DFT results

At the DFT-PBEsol level, rock-salt AgBr (Fm-3m) (at 2 GPa) shows a theoretical direct band gap of 2.708 eV. In experiments on AgBr (phase not stated) at ambient pressure, the smallest direct gap is 4.44 eV (4.2 K, exciton peak plus binding energy, optical absorption).

At the HSE06@PBE level, ordered Mg0.5Zn0.5O (P3m1) (+2% biaxial strain in the (0001) plane) shows a theoretical direct band gap of 3.571 eV. In experiments on Mg0.5Zn0.5O (alloy, P63mc), the band gap is 4.5 eV (film).